Calculated properties

Crystal	Symmetry	Case	Functional	Remark	Result	experiment
AuBiH4	Cmmm, orthorhombic	-	LDA (VWN)	-	electronic density of states near the Fermi level (within about 0.2 eV) 0.258 states/eV per atom	-
ordered Ga0.75Al0.25As	Pm, monoclinic	-1% (001) biaxial strain	PET-MAD-S 1.6 (machine-learned potential)	-	mean atomic volume 22.5 A^3/atom	-
Na2TiMoO6	P4/mmm, tetragonal	-	AM05	-	calculated band gap Eg 0.00 eV	-
Ba3FeVO7	I4mm, tetragonal	-	PBE+U	-	maximum atom-resolved spin moment 4.160 μB	-
KLaTiO4	P4/nmm, tetragonal	-	SCAN	doubtful: it includes the strain energy of another functional's geometry	heat of formation -3.36 eV atom⁻¹	-
tetragonal hafnium oxide	-	-	HSEsol	-	calculated direct gap Eg,dir 6.310 eV	HfO2 (phase not stated): smallest direct gap = 5.9 eV
B2 ScAl	-	(111) biaxial strain, ε∥ = +4.5%, ε⊥ = 0	PBE	-	lowest zone-centre optic mode frequency (negative when imaginary) 224.9 cm⁻¹	-
NiAl2O4	Fd-3m	+0.75% uniaxial strain along [110]	PBEsol	-	maximum atom-resolved spin moment 1.562 μB; strain-induced change in total energy 0.217 meV atom⁻¹; uniaxial normal stress (compression negative) 1.107 GPa	-
MoSi2-type Au2Al	-	external pressure of 8 GPa	PBEsol	without LO-TO splitting	maximum zone-center phonon frequency (no LO-TO splitting) 230 cm⁻¹	-
ReSSe	P-6m2	-	rev-vdW-DF2	-	lowest zone-centre optic mode frequency (negative when imaginary) 18.97 cm⁻¹	-
tin nitride (Sn3N4)	P31c, trigonal	-	PBE	-	mean atomic volume 17.7 A^3/atom	-
SrGeCO	P3m1	-	r2SCAN	-	mean atomic volume 19.1 A^3/atom	-
hcp aluminum	P63/mmc, hexagonal	-	SevenNet-0 (machine-learned potential)	-	compression modulus 77 GPa	Al (Fm-3m): bulk modulus = 75.5 GPa (99.996% purity)
cadmium iodide (CdI2)	-	sheet	r2SCAN	without LO-TO splitting	maximum zone-center phonon frequency (no LO-TO splitting) 147 cm⁻¹	-
MgZn2O3	I-4m2, tetragonal	+1% (100) biaxial strain	PBEsol	-	strain-induced change in total energy 1.481 meV atom⁻¹; average in-plane stress (tensile positive) 2.175 GPa	-
bismuth disulfide (BiS2)	C2/m, monoclinic	uniaxial [100] strain of +0.8%	PBEsol	-	hole conductivity effective mass (directional harmonic mean) 0.302 m_0; strain-induced change in total energy 0.385 meV atom⁻¹; uniaxial normal stress (compression negative) 0.692 GPa	-
Ba2ZrTiO6	P4/mmm	-	PBE	-	heat of formation -3.18 eV atom⁻¹	-
CsKGe2Br6	Pm, monoclinic	-	r2SCAN+D3(BJ)	doubtful: it includes the strain energy of another functional's geometry	heat of formation -1.37 eV atom⁻¹	-
TaTiSi2	R-3m, rhombohedral	-3% (0001) biaxial strain	PBEsol	-	strain component in the direction normal to (0001) 4.320 %	-
Zn2CdSnO4	P4mm	-	PBE	-	mean atomic volume 16.0 A^3/atom	-
MgTiO3	R3m	-	rigid-ion Morse (force field)	-	lowest zone-centre optic mode frequency (negative when imaginary) 95.58 cm⁻¹	-
Al7Ga2P3As6	Cm, monoclinic	-	LDA	-	calculated band gap Eg 1.30 eV	-
SnBi	Pm-3m	-	PBEsol	doubtful: it includes the strain energy of another functional's geometry	ΔE relative to Cmce 44.60 meV atom⁻¹	-
cubic rubidium sulfide	-	external pressure of 1 GPa	GW (G₀W₀@PBE)	-	calculated direct gap Eg,dir 4.278 eV	-
Cd3Hg3S4Se2	Cm, monoclinic	uniaxial [100] strain of -1.6%	PBEsol	-	mean atomic volume 26.1 A^3/atom	-
ordered In0.375Al0.625Sb	Cm, monoclinic	-	r2SCAN	-	calculated direct gap Eg,dir 1.225 eV	-
gamma''-iron mononitride	-	uniaxial [110] strain of +1.6%	optB88-vdW	-	electronic density of states near the Fermi level (within about 0.2 eV) 0.627 states/eV per atom; ⟨vF⟩ 3.719 10⁵ m/s; strain-induced change in total energy 1.811 meV atom⁻¹; uniaxial normal stress (compression negative) 3.739 GPa	-
SbFeNi2O6	R3, rhombohedral	-	PBE	-	cell parameter a 5.109 Å; cell parameter along the c axis 13.83 Å; density 6.229 g/cm^3; average distance from each atom to its closest neighbor 1.971 Å; smallest first-neighbour distance of oxygen 1.938 Å; longest O–X distance (X = first-shell neighbor) 2.193 Å	-
ScZnAlO4	R3m, rhombohedral	-	PBE	doubtful	hole conductivity effective mass (directional harmonic mean) 1.998 m_0	-
AlInO3	R3c	-4.5% uniaxial strain along [11-20], other dimensions held	MACE-MPA-0 (machine-learned potential)	-	strain-induced change in total energy 24.62 meV atom⁻¹; uniaxial normal stress (compression negative) -17.23 GPa	-
stannite copper zinc germanium selenide	I-42m, tetragonal	+3% (001) biaxial strain	PBEsol	-	strain-induced change in total energy 8.480 meV atom⁻¹; average in-plane stress (tensile positive) 2.088 GPa	-
rock salt scandium antimonide	-	-	PBEsol	-	mean atomic volume 24.4 A^3/atom	volume = 25.14 Å³/atom (diffraction)